Simulation summary

| formula | symmetry | case | experiment | functional | computed band gap [eV] |
|---|---|---|---|---|---|
| MgBeGe2P4 | I-4, #82 | - | - | PBEsol+D3(BJ) | 1.14 |
| rutile hafnia | - | (001) biaxial strain, ε = +2% | unstrained HfO2 (phase not stated): band gap = 5.6 eV | WC | 3.80 |
| ordered Hg0.25Zn0.75Se | Amm2, #38 | - | - | r2SCAN meta-GGA | 0.88 |
| A15 V3Ga | Pm-3n | +3% biaxial strain in the (001) plane, other dimensions held | unstrained V3Ga (Pm-3n): band gap = 0 eV (a metal, no gap) | HSE06 hybrid DFT | 0.00 |
| Ti4AlSiC2 | P-6m2, #187 | - | - | DFT-LDA | 0.00 |
| Sr3Sc2O6 | I4/mmm, #139 | keeping the Sr3Al2O6 lattice | - | optPBE-vdW | 2.54 |
| Ag2SiSe3 | P21/c, #14 | -3.6% strain along [010], no Poisson relaxation | - | HSE06 hybrid DFT | 1.78 |
| TaMnCoAl | F-43m, #216 | under an applied pressure of 4.5 GPa | - | r2SCAN meta-GGA | 0.45 |
| In2Ga2N3Sb | R3m | at 8 GPa | - | HSE12 | 0.00 |
| VWRhAg | Pmmm, #47 | - | - | HSE12 | 0.00 |
| CsAuTe2Se | C2/c, #15 | - | - | HSE06 hybrid DFT | 1.34 |
| Ti2PtS4Se2 | P3m1 | - | - | rVV10 | 0.00 |
| ordered AlP0.4As0.6 | I-4m2, #119 | (110) biaxial strain, ε = +1% | - | r2SCAN+D3(BJ)-ATM | 1.69 |
| ordered In0.5Al0.25Ga0.25Se | I-42m, #121 | - | - | HSE06 hybrid DFT | 0.00 |
| BaHfN2 | I-42d, #122 | keeping the BaTiN2 lattice | unstrained BaHfN2 (P4/nmm): band gap = 2.17 eV (polycrystal, optical absorption edge) | M05-2X | 5.88 |
| chalcopyrite magnesium silicon phosphide | I-42d, #122 | +2% [110] uniaxial strain | unstrained MgSiP2 (chalcopyrite, I-42d): band gap = 2.34 eV (UV-vis-NIR transmittance) | DD-r2SCANH | 2.13 |
| Rh2AlSi2 | P-3m1, #164 | - | - | r2SCAN meta-GGA | 0.00 |
| Sc4P3Se | Pm-3m | - | - | HSE06 hybrid DFT | 0.00 |
| Na2TlInBr4 | P2/m | - | - | revM06 | 4.46 |
| Y2S2Se | Immm | - | - | HSE06 hybrid DFT | 2.79 |
| Cd5S4Te | I-4m2 | - | CdS0.8Te0.2 (alloy, wurtzite, P63mc): optical gap = 2.0 eV (film, direct allowed transition, optical transmission) | HSE06 hybrid DFT | 1.34 |
| Ag3BiSe4 | P-43m, #215 | - | - | sX-LDA | 0.00 |
| platinum(IV) sulfide (PtS2) | R-3m, #166 | - | PtS2 (P-3m1): band gap = 0.7 eV (powder, quoted from Hulliger) | TM | 0.68 |
| ordered Ba0.25Ca0.75S | Cmmm, #65 | - | - | DSH | 3.99 |